compound; symmetry; case; observed; theory; theoretical direct gap E_g,dir [eV]
BaCaSn2O6; #121; -; -; r2SCANh; 3.156
NaAgCl2; #123; (110) plane strained biaxially by +2.4%, remaining dimensions unchanged; -; PBE0@PBE; 5.438
Cs2Au2Br5I; Fmm2; -; -; r²SCAN; 0.748
SiGe5N8; Pm; -0.75% biaxial strain in the (010) plane; -; r²SCAN; 3.167
Al5P4As; #82; (001) biaxial strain, ε = -2%; -; HSE06@PBE; 2.428
Mo2SeTe3; P3m1; +0.5% biaxial strain in the (0001) plane; -; GW (G₀W₀@PBE); 1.065
α-trisilicon tetranitride; #159; -; optical gap = 5.6 eV (powder, diffuse reflectance edge); PBEsol; 4.603
Pb3GeSSe2Te; -; sheet, uniaxial strain of +1.5% parallel to the shortest primitive vector, no Poisson relaxation; -; GLLB-SC; 2.026